Calculated properties

compound	space group	method	remark	result	experimental value
GaSb-I	-	r2SCAN+rVV10	-	cell parameter a 6.104 Å	a = 6.095 Å (zincblende)
hcp Hf	P63/mmc	BLYP	-	cell parameter a 3.233 Å; c lattice constant 5.107 Å	a = 3.195, c = 5.051 Å (hcp)
KSb5S8	Pc	vdW-DF2	-	cell parameter a 8.758 Å; unit cell dimension b 20.377 Å; c lattice constant 12.737 Å; interaxial angle β 132.27 °	-
NbMn2 Laves phase	-	vdW-DF3-opt2	-	cell parameter a 4.776 Å; c lattice constant 7.847 Å	a = 4.87, c = 7.96 Å (MgZn2 type (C14))
CaZn2P2	P-3m1	PBEsol	-	cell parameter a 3.983 Å; c lattice constant 6.729 Å	a = 4.038, c = 6.836 Å (trigonal P-3m1 Zintl phase, powder X-ray diffraction refinement)
RbSn2Br5	I4/mcm	r²SCAN	-	cell parameter a 8.490 Å; c lattice constant 15.003 Å	a = 8.433, c = 14.735 Å (tetragonal, (NH4)Pb2Br5 type, 295 K, neutron powder diffraction)
olivine-type Mg2GeSe4	-	HSE06	-	cell parameter a 13.536 Å; unit cell dimension b 7.836 Å; c lattice constant 6.330 Å	-
chalcopyrite AgFeSe2	-	BLYP	-	cell parameter a 6.037 Å; c lattice constant 11.327 Å	-
AuGa2	Fm-3m	revTPSS	-	cell parameter a 6.078 Å	a = 6.063 Å (diffraction)
Ni31Si12	P321	vdW-DF-cx	-	cell parameter a 6.615 Å; c lattice constant 12.166 Å	a = 6.671, c = 12.288 Å (diffraction)
CuAl2-type Fe2B	-	revPBE+D3	-	cell parameter a 4.997 Å; c lattice constant 4.172 Å	a = 5.11 Å
hexagonal Pd2Ge	P-62m	vdW-DF-cx	-	cell parameter a 6.743 Å; c lattice constant 3.382 Å	a = 6.67 Å (C22)
Cs2CdGe3Se8	P212121	RPBE	it relaxed far from the starting structure	cell parameter a 8.084 Å; unit cell dimension b 15.052 Å; c lattice constant 18.556 Å	a = 7.705, b = 12.682, c = 17.821 Å (293 K, diffraction, on the paper's own axes)
Cu2NiSn	Fm-3m	PBE	-	cell parameter a 6.078 Å	a = 5.958 Å (Cu2MnAl type)
α-SnO	P4/nmm	revPBE+D3	-	cell parameter a 3.835 Å; c lattice constant 4.669 Å	a = 3.802, c = 4.836 Å (litharge type (B10), 299 K)
ferroelectric LiTaO3	R3c	LAK	-	cell parameter a 5.161 Å; c lattice constant 13.891 Å	a = 5.143, c = 13.756 Å (single crystal)
BaSm2Ti4O12	Pm	PBE	-	cell parameter a 12.254 Å; unit cell dimension b 7.672 Å; c lattice constant 22.818 Å; interaxial angle β 90.42 °	-
Rb2CO3	P21/c	PBEsol	-	cell parameter a 5.837 Å; unit cell dimension b 9.944 Å; c lattice constant 7.495 Å; interaxial angle β 97.23 °	-
vysotskite (PdS)	P42/m	optB88-vdW	-	cell parameter a 6.519 Å; c lattice constant 6.682 Å	a = 6.43, c = 6.63 Å (tetragonal)
Ba2YTaO6	Fm-3m	revPBE+D3	-	cell parameter a 8.469 Å	a = 8.423 Å (powder, X-ray diffraction)
ScAg2	I4/mmm	PBE+D3	-	cell parameter a 3.505 Å; c lattice constant 8.838 Å	a = 3.519, c = 8.992 Å (MoSi2 type)
K3Cu3Th2S7	Cmcm	B3LYP	-	cell parameter a 4.144 Å; unit cell dimension b 14.544 Å; c lattice constant 25.152 Å	-
γ-Sn3N4	-	PBEsol	-	cell parameter a 9.038 Å	a = 9.014 Å (powder X-ray diffraction)
MgTe2O5	Pbcn	r2SCANh	-	cell parameter a 7.272 Å; unit cell dimension b 10.673 Å; c lattice constant 5.972 Å	a = 7.239, b = 10.658, c = 5.988 Å (295 K, diffraction, on the paper's own axes)